Sn2GeS4 (space group Cc) by r2SCAN meta-GGA => maximum eigenvalue of the hole effective-mass tensor 34.63 m_0, density of states effective mass of holes m_dh 2.09 m_0, vertical energy spacing from the valence band edge to the next band below 1.22 eV, smallest separation ΔE_min to the next band for near-edge hole states 0.58 eV, mean in-plane effective mass of holes m_h* 0.81 m_0
LuSeCl (space group Pbcn) by r²SCAN+D4 => mean atomic volume 31 Å³/atom
TlInO2 (space group R-3m) by r2SCAN meta-GGA => vertical energy spacing from the valence band edge to the next band below 1.02 eV, smallest vertical gap to the next band up among states near the conduction band edge 4.91 eV, smallest separation ΔE_min to the next band for near-edge hole states 0.89 eV, energy separation between the CBM and the opposite-spin conduction band edge 0.00 eV, energy separation between the VBM and the opposite-spin valence band edge 0.00 eV
NaAgBr2 (space group P4/mmm) by r2SCAN meta-GGA => ρ_calc 4.83 g/cc, energy relative to competing phases 3 meV atom⁻¹, cohesive energy E_c 2.78 eV atom⁻¹
KF2 (space group C2/m) by r²SCAN+rVV10 (remark: without LO-TO splitting) => highest optical phonon frequency at Γ 474 cm-1
Be(OH)F (space group Pmn21) by HSE06 hybrid DFT => computed bandgap energy 7.8 eV
Cs2GeBr2F4 (space group I4/mmm) by r²SCAN+rVV10 => formation energy -2.4 eV atom⁻¹
KTaWN4 (space group I-4), temperature: 300, bands: hse06, carriers: holes, doping: 19 by r²SCAN's bands fitted to HSE06's (with spin-orbit coupling) => bandgap of the input band structure (HSE06 with SOC) 2.65 eV
CsAgICl (space group Cmc21) by r²SCAN+rVV10 => ρ_calc 4.87 g/cc, cohesive energy E_c 2.94 eV atom⁻¹
Lu2NiRu (space group Fm-3m), wavelength: 633, thickness: 10 by PBEsol, from the optical spectrum => intraband plasma energy ħω_p 4.28 eV
TlGeCl3 (space group R3c) by rev-vdW-DF2 => ρ_calc 4.39 g/cc
MoTe2 (space group P63/mmc) by HSE06+D3 => formation energy -0.3 eV atom⁻¹; vs experimental value: MoTe2 (P21/m): formation enthalpy = -84 kJ/mol (powder, 298.15 K, quoted from O'Hare and Hope)
KBiW2O8 (space group C2) by r2SCAN meta-GGA => formation energy -2.1 eV atom⁻¹
La3Bi3Te2 (space group I4/mmm) by r2SCAN meta-GGA => formation energy -1.3 eV atom⁻¹
Ir2ZnGe3 (space group Pn-3m) by r²SCAN, for the best-conducting or the mean polarisation => lowest plasmon energy ħω_p (highest-conductivity or averaged polarization) 21.52 eV
InTiNbO6 (space group P42) by r2SCAN meta-GGA (remark: without LO-TO splitting) => highest optical phonon frequency at Γ 827 cm-1
SrPt2Ge2 (space group P4/nmm) by r²SCAN, from the optical spectrum => intraband plasma energy ħω_p 4.88 eV
NaBaI3 (space group Pnma) by r2SCAN meta-GGA => formation energy -1.8 eV atom⁻¹
Ca2TiO4 (space group Pbam) by a calculation of effective masses (r²SCAN on HSE06's structure, without spin-orbit coupling) => maximum eigenvalue of the hole effective-mass tensor 4.01 m_0, vertical energy spacing from the valence band edge to the next band below 0.31 eV, smallest vertical gap to the next band up among states near the conduction band edge 0.00 eV, smallest separation ΔE_min to the next band for near-edge hole states 0.19 eV
RbSnF3 (space group Pmmn) by HSE06 hybrid DFT => computed bandgap energy 4.5 eV
MgF2 (magnesium fluoride) (space group P42/nmc) by r2SCAN meta-GGA => ρ_calc 3.28 g/cc, cohesive energy E_c 4.88 eV atom⁻¹; vs experimental value: MgF2 (P42/mnm): density = 3.18 g/cm³ (Irtran-1), cohesive energy = 363.7 kcal/mol, or 5.257 eV per atom (298 K)
CsNaTe (space group P4/nmm) by r²SCAN+rVV10 => formation energy -1.2 eV atom⁻¹
Rb2TlI2Br (space group P-3m1) by r2SCAN meta-GGA => ρ_calc 5.02 g/cc, energy relative to competing phases 39 meV atom⁻¹, cohesive energy E_c 2.69 eV atom⁻¹
Ca3Y5Cu2Zn2 (space group Pm) by r2SCAN meta-GGA => formation energy -0.1 eV atom⁻¹